{"formula": "Mg2LaSnGe", "case": "thin film exposing the (100) face, about 9 Å thick, with Al for the outermost Mg", "xc": "r2SCAN", "density of states within about 0.2 eV of the Fermi energy [states/eV per atom]": 0.496}
{"formula": "BaSnBi2", "sg": "Cmcm", "case": "(010) surface, 12.3 Å film", "xc": "r2SCAN", "surface energy per unit area [J m-2]": 0.44}
{"formula": "Nb2Cr3Si", "sg": "R-3m", "case": "neutral antisite Cr on the Si sublattice, 24-atom cell, from the pure elements", "xc": "LAK", "remark": "doubtful: it includes the strain energy of another functional's geometry", "defect formation energy [eV]": 2.79}
{"formula": "Ta5Mo3", "sg": "P4/mmm", "xc": "MACE-MPA-0 (machine-learned potential)", "arithmetic mean of the Voigt and Reuss shear moduli [GPa]": 71.87, "E_Hill [GPa]": 196.8, "elastic stiffness coefficient c11 [GPa]": 417.1, "elastic stiffness coefficient c12 [GPa]": 167.1, "elastic stiffness coefficient c13 [GPa]": 168.7, "elastic stiffness coefficient c33 [GPa]": 418.6}
{"formula": "Cd3SnSe4", "sg": "I-42m", "case": "(100) surface, 12.5 Å film", "xc": "N12", "calculated Eg^dir [eV]": 0.637}
{"formula": "TaMn2Ge (1 1 0)", "sg": "Fm-3m", "case": "8.3 Å film", "xc": "r2SCAN", "calculated electronic band gap [eV]": 0.00}
{"formula": "Y5Ir4In", "sg": "P4/mmm", "case": "neutral Y vacancy (4-fold site), 40-atom cell, from the pure elements", "xc": "r2SCAN-L", "remark": "doubtful: it includes the strain energy of another functional's geometry", "defect formation energy [eV]": 2.93}
{"formula": "BaCaLa2Rh", "sg": "P2/m", "case": "Sr substituting for Ca, 1 in 6", "xc": "PBEsol", "ΔE_sub [eV]": 0.19}
{"formula": "InGaAlSb3", "sg": "Cm", "case": "neutral Sb vacancy (next to 1 Al, 1 Ga and 2 In), 36-atom cell, from the pure elements", "xc": "PET-OMAD-S (machine-learned potential)", "defect formation energy [eV]": 2.28}
{"formula": "Ba2BiTaO6", "sg": "C2/m", "case": "Ba-site Lu, 1 in 6", "xc": "HSE06", "calculated maximum bandgap in the neighbourhood of the Fermi energy [eV]": 2.105, "calculated energy gap between occupied and unoccupied states [eV]": 0.000, "observed": "Ba2BiTaO6 (R-3): band gap 3.2 eV (film, 40 nm, optical absorption)"}
{"formula": "RaI3Br", "sg": "P1", "xc": "PBEsol", "remark": "doubtful: the cell and its end members may not have kept one structure", "ΔH_mix relative to RaI4 (P-1) and RaBr4 (P-1) [meV/atom]": -15.12}
{"formula": "TiRuRhZn", "sg": "F-43m", "case": "(110) surface, 10.6 Å film", "xc": "r2SCAN", "density of states within about 0.2 eV of the Fermi energy [states/eV per atom]": 0.500}
{"formula": "ordered Sb2S0.5Te2.5", "sg": "Cm", "case": "isolated sheet, 1 layer", "xc": "SevenNet-0+D3(BJ) (machine-learned potential)", "E_form [eV atom⁻¹]": -0.08}
{"formula": "HgIn4P4S (11-20)", "sg": "R3m", "case": "8.3 Å film", "xc": "HSE06", "calculated Eg^dir [eV]": 2.025}
{"formula": "NiSbO2 (0 0 1)", "sg": "C222_1", "case": "9.8 Å film", "xc": "r2SCAN", "remark": "doubtful: it includes the strain energy of another functional's geometry", "surface energy per unit area [J m-2]": 0.80}
{"formula": "Ti3VN4", "sg": "Cmmm", "case": "vanadium-site Nb, 1 in 4", "xc": "HSE06", "density of states within about 0.4 eV of the Fermi energy [states/eV per atom]": 0.329}